Computed values

PbLaSbO6 [P312], +2% (11-20) biaxial strain by PET-MAD-S 1.6 (machine-learned potential) => volume per atom 15.2 Å^3/atom
InLiCs2F6 [P-3m1] by PET-MAD-S 1.6 (machine-learned potential) => volume per atom 18.3 Å^3/atom
Pb4CdSTe4 [R3m] by rev-vdW-DF2 => volume per atom 32.7 Å^3/atom
Ca3AlGa2Si2NbO14 [C2], +1% uniaxial strain along [100] by PET-MAD-S 1.6 (machine-learned potential) => volume per atom 12.2 Å^3/atom
ZrAuHg4 [P6/mmm] by r²SCAN => volume per atom 21.0 Å^3/atom
Cd2GeSiAs4 [I-4], at 6 GPa by SG4 => volume per atom 22.4 Å^3/atom
ordered Sn0.3Si0.7 [I-4m2] by GGA-PBEsol => volume per atom 23.8 Å^3/atom
cubic ZrO2 by HSE => volume per atom 10.9 Å^3/atom; vs measured: volume = 11.34 Å³/atom (diffraction)
PbAg2SrCl6 [R-3] by PET-OMat-S (machine-learned potential) => volume per atom 30.3 Å^3/atom
LiBa4CuC2O10 [I-42m], +0.75% uniaxial strain along [100] by r²SCAN => volume per atom 14.1 Å^3/atom
TiSnTaSe6 [P3m1], +2% biaxial strain in the (10-10) plane by r2SCAN+D3(BJ) => volume per atom 24.2 Å^3/atom
PbSnSr2Si [Pm], -2.4% (010) biaxial strain by r²SCAN => volume per atom 30.1 Å^3/atom
monoclinic TiNi by HISS => volume per atom 13.3 Å^3/atom; vs measured: volume = 13.70 Å³/atom (diffraction)
Mg4RbSb3 [P4/mmm], under 8 GPa pressure by optB86b-vdW => volume per atom 25.2 Å^3/atom
HgI2Br [P1] by PET-MAD-S 1.6+D3(BJ) (machine-learned potential) => volume per atom 37.7 Å^3/atom
Sc2NO [R-3m] by LDA => volume per atom 10.7 Å^3/atom
LaNi2Ga2 [I4/mmm] by HSE => volume per atom 17.8 Å^3/atom
Au3Zr2Al [P4/mmm] by GGA-PBEsol => volume per atom 17.8 Å^3/atom
Al2Se2ClBr [Cm] by PBEsol+D3(BJ)-ATM => volume per atom 25.8 Å^3/atom
TiNbVBi [I4/mmm] by GGA-PBEsol => volume per atom 17.7 Å^3/atom
AuPtRhHf [Pmmm] by PET-OMAD-S (machine-learned potential) => volume per atom 15.8 Å^3/atom
AlIr2ZrY [I-4m2], uniaxially strained by +2.4% along [001] by r²SCAN => volume per atom 20.0 Å^3/atom
In5N3Sb2 [R-3m] by PET-OMat-S (machine-learned potential) => volume per atom 19.0 Å^3/atom
Tl2CdPbBr6 [R3] by r²SCAN => volume per atom 35.4 Å^3/atom